First-principles data

[PBEsol] Ni2NbTi3 (P4/mmm, #123): electronic density of states near the Fermi level (within about 0.2 eV) = 1.294 states/eV per atom, elastic tensor component C11 = 178.4 GPa, elastic tensor component C12 = 186.1 GPa, elastic tensor component C13 = 129.2 GPa, elastic tensor component C33 = 185.1 GPa, elastic tensor component C44 = 51.83 GPa
[HSE06] PtRh2V3 (P4/mmm, #123) (remark: without LO-TO splitting): top zone-centre optical mode = 293 cm⁻¹
[r2SCAN] Cu4Ti3SiGe (P-6, #174): enthalpy of formation = -0.41 eV atom⁻¹
[r2SCAN] In4Co6NiAu (P3m1, #156), lattice fixed to that of AuAgCo6In4: mean NN distance = 2.573 Å, average Ni-site bond length (14 nearest neighbors) = 2.914 Å
[DD-PBE0] hexachlorobenzene (C6Cl6): computed band gap = 6.12 eV
[r2SCAN] ZrHf3O8 (Amm2, #38), (001)-plane biaxial strain: +3%: V/N = 11.7 Å^3/atom
[r2SCAN+D3(BJ)] C22H19NOSe (P1): computed Eg^dir = 2.330 eV
[BEEF-vdW] CoW4Nb5 (P4/mmm, #123): electronic density of states near the Fermi level (within about 0.2 eV) = 0.760 states/eV per atom
[AM05] KCO2H (Cmcm, #63), (100)-plane biaxial strain: +2%: reciprocal of the direction-averaged inverse hole effective mass = 2.577 m₀
[r2SCAN] SrCaSnO4 (Cmcm): enthalpy of formation = -2.63 eV atom⁻¹
[r2SCAN] CrV2HfC4 (R3m, #160): electronic density of states near the Fermi level (within about 0.2 eV) = 0.371 states/eV per atom, spin polarization around the Fermi energy = 4.50 %, largest atomic spin magnetic moment = 2.251 μB
[TPSS] Ni2AuZn (I4/mmm), -1.5% biaxial strain in the (001) plane: Fermi-surface average of vF = 3.104 10⁵ m/s
[WC] manganese aluminum (Pm-3m, #221): net magnetization = 0.93 μB/atom
[r2SCAN+D3(BJ)] triclinic niobium trisulfide, +4.5% [100]/[010] shear strain: computed band gap = 0.48 eV [observed: unstrained NbS3 (P-1): band gap 1.0 eV (photoconduction edge)]
[PBEsol] TiNbSb (P4/nmm): V/N = 18.2 Å^3/atom
[rev-vdW-DF2] SbSe2 (P63/mmc): computed band gap = 0.00 eV
[LDA] BiGaRh2Nb2 (I-42d, #122): reciprocal of the direction-averaged inverse hole effective mass = 0.405 m₀
[r2SCAN+D3(BJ)] C10H7P3 (P-1, #2) (remark: doubtful): reciprocal of the direction-averaged inverse hole effective mass = 2.269 m₀
[HSEsol] C8H7SbTe2 (P21, #4): computed Eg^dir = 1.114 eV
[PBEsol] VHf5C6 (C2/m, #12): V/N = 11.6 Å^3/atom
[HSE06] Al5Ni2Co2Rh (P4/mmm, #123): elastic tensor component C33 = 307.1 GPa, elastic tensor component C44 = 140.8 GPa, Poisson's ratio (Voigt–Reuss–Hill average) = 0.239, isotropic aggregate VP = 7.281 km/s, isotropic aggregate VS = 4.262 km/s, Debye temperature from elastic constants = 618.1 K
[r2SCAN+D3(BJ)] NbWMoSe6 (Cm), at 2 GPa: computed band gap = 0.00 eV
[r2SCAN] InSiTe3, two-dimensional (2D) nanosheet, in-plane strain: -3%, biaxial: valence band maximum below the vacuum level = 5.27 eV
[PBEsol] half-Heusler TiPtGe (F-43m): me* = 0.54 m₀
[PBEsol] Ba3SSe2 (P-3m1), -1% biaxial strain in the (11-20) plane: E(ε) − E(0) = 1.871 meV atom⁻¹, average in-plane stress (tensile positive) = -0.820 GPa
[MACE-MPA-0 (machine-learned potential)] Pd3Ir2Fe2 (R3m, #160): bulk modulus = 201 GPa
[HSE06] ZnMg2CdS4 (P3m1, #156), ordering with P3m1 symmetry, 40% of pairs unlike: V/N = 22.7 Å^3/atom
[MACE-MPA-0 (machine-learned potential)] Ta5Nb3 (P4/mmm, #123): bulk modulus = 181 GPa
[PBEsol] NiCo2Fe2 (R3m, #160), (0001)-plane biaxial strain: -1.2% (remark: doubtful): c-axis lattice parameter = 30.70 Å
[PBEsol] CrTaTi (Imma, #74): V/N = 14.9 Å^3/atom
[PBE0] Sn2Si5C (I-4, #82), (001)-plane biaxial strain: +2.4%: computed Eg^dir = 1.335 eV
[MGGAC] TiZr2CN2 (P3m1, #156): electronic density of states near the Fermi level (within about 0.2 eV) = 0.312 states/eV per atom